TiV2B2 [Cmmm] by r2SCAN -> compression modulus 239 GPa
B₂O₃-I by G₀W₀@r2SCAN -> calculated smallest vertical QP gap minus fundamental QP gap (G₀W₀ without e–h interaction) 0.26 eV
ZrCu [Pm-3m] by r2SCAN -> density 7.40 g cm⁻³, E_hull (compound itself excluded from the hull) 46 meV per atom, cohesive energy (E_coh) 4.91 eV/atom, total DOS at the Fermi energy 0.52 per eV per atom; vs experiment: ZrCu (amorphous, metallic glass): density = 7.33 g/cm³
LiYZnO₃ [P3m1] by HSE06 -> volume per atom 12.8 Å³ per atom
BaZn2 [C2/m] by r2SCAN -> density 5.57 g cm⁻³, E_hull (compound itself excluded from the hull) 18 meV per atom, cohesive energy (E_coh) 1.87 eV/atom, total DOS at the Fermi energy 0.54 per eV per atom
Ni3InH [Pm-3m], element: H by r2SCAN -> mean binding energy of hydrogen in the compound 0.55 eV/atom, ΔV/V_0 on H insertion (V_0 = volume of the H-free host) 2.5 %, ΔE vs. competing phases (all H extracted) 71 meV per atom, magnitude of the volume change on inserting all its H 2.5 %, mean hydrogen binding energy 0.55 eV
MoSi2-type Au₂Al, (110) face by r2SCAN -> work function Φ 4.80 eV
Li₅Fe₂Al₃O₁₀ [C2/m] by r2SCAN+U -> largest atomic magnetic moment 3.98 μ_B, net magnetization 0.00 T, energy of the lowest non-ferromagnetic order relative to the ferromagnetic state -6 meV per magnetic atom
Ba₂OICl [Ima2] by r2SCAN+rVV10 -> E_form -2.72 eV/atom
L10 Ni₂FeGa by PBE -> largest atomic magnetic moment 2.66 μ_B, net magnetization 0.82 T, abs((N_↑ − N_↓)/(N_↑ + N_↓)) at E_F 42 %, energy of the lowest non-ferromagnetic order relative to the ferromagnetic state 71 meV per magnetic atom; vs experiment: Ni2FeGa (orthorhombic martensite): saturation moment per atom = 0.792 μB (5 K)
Cs₂Mn₂V₂O₉ [R-3m] by r2SCAN+U -> density 3.95 g cm⁻³, E_hull (compound itself excluded from the hull) 72 meV per atom
Mo₂BC [Cmcm] by r2SCAN -> compression modulus 333 GPa
BaCa₃Se₄ [P6₃/mmc] by PBE -> total magnetic moment per atom 0.00 μB/atom
Mg2SnO4 [P4122] by r2SCAN -> volume per atom 11.5 Å³ per atom
La₂CuSbS₅ [Ima2] by r2SCAN+rVV10 -> E_hull (compound itself excluded from the hull) -16 meV per atom
NiFeOF3 [P21] by r2SCAN+rVV10 -> largest atomic magnetic moment 3.67 μ_B, net magnetization 0.00 T, energy of the lowest non-ferromagnetic order relative to the ferromagnetic state -176 meV per magnetic atom
Bi₃(BF₄)₂F₇ [P-42m] by r2SCAN -> total magnetic moment per atom 0.00 μB/atom
(H₃O)Ca(HSO₄)₃ [R3c] by evGW0 -> calculated energy gap 10.15 eV
PtSeBr [C2/m] by HSE06+D3 -> E_form -0.33 eV/atom
CuBS₂ [P-4m2] by HSE06 -> calculated energy gap 1.68 eV; vs experiment: CuBS2 (I-42d): optical gap = 3.61 eV (at an unstated temperature, by diffuse reflectance, on a powder)
Rb₂W₃Mo₃S₆ [P-6] by r2SCAN+rVV10 -> compression modulus 43 GPa
ScNi₄Be [Cmmm] by r2SCAN -> calculated energy gap 0.00 eV
Zr₆Co₂Cu [I4/mcm], no spin by r2SCAN -> E_form -0.14 eV/atom
K₄MgTe₃O₁₂ [R-3m] by r2SCAN -> volume per atom 13.6 Å³ per atom
SrEuGe₂ [Amm2] by r2SCAN -> density 5.79 g cm⁻³, E_hull (compound itself excluded from the hull) 16 meV per atom, cohesive energy (E_coh) 3.68 eV/atom, total DOS at the Fermi energy 0.47 per eV per atom
KLaTe₄ [P4/nbm] by r2SCAN+rVV10 -> relative mass taken up as O₂ in the first step 0.7 %
AlGe₂O₅(OH) [Pmn2₁] by r2SCAN -> calculated smallest direct gap 2.89 eV
TiCuGaAs [P4/nmm] by r2SCAN+rVV10 -> volume per atom 15.0 Å³ per atom
YHSe [P-6m2] by r2SCAN -> density 5.61 g cm⁻³
Li₅Mn₃N₄ [P-42m] by r2SCAN -> largest atomic magnetic moment 3.17 μ_B, net magnetization 0.00 T, abs((N_↑ − N_↓)/(N_↑ + N_↓)) at E_F 0.0 %
TlFeCl₄ [Cm] by r2SCAN+U+rVV10 -> calculated energy gap 1.60 eV
Fe2F5·2H2O [Imma] by r2SCAN+U -> calculated smallest direct gap 0.88 eV